DFT results

compound; space group; case; theory; calculated VBM–CBM gap [eV]; experiment
Al3P2As; P3m1; +1.5% biaxial strain in the (0001) plane; DFT (LDA); 1.42; -
ZnSiN2; R-3m; ε = +1% along [11-20], all other strain components zero; DFT-PBEsol; 2.14; -
BaIn2O4; P21/m; -; r²SCAN+D3(BJ); 2.80; BaIn2O4 (monoclinic, P21/c): band gap = 2.8 eV (powder, diffuse reflectance)
CaPtSiGe2; I4mm; ε_biax = +1.2% in the (110) plane; HISS; 0.00; -
HP-Bi2O3; -; +1.6% biaxial strain in (0001), no Poisson relaxation; DFT-r2SCAN; 2.12; Bi2O3 (phase not stated): band gap = 2.8 eV (n-type)
CoIr3Sb4Te4; R3; ε_biax = -1.2% in the (0001) plane; GLLB-SC; 0.75; -
Zr2VMo; R-3m; -; DFT-HSE06; 0.00; -
orthorhombic ZnGeN2; Pna21; -2% uniaxial strain along [100]; DFT-HSE06; 3.23; unstrained ZnGeN2 (orthorhombic, Pna21): band gap = 3.3 eV (direct)